HSE06 run on ScCuS2 (R-3m) finished: calculated lowest direct bandgap = 3.215 eV; vs measured: ScCuS2 (P3m1): smallest direct gap = 2.3 eV (optical absorption)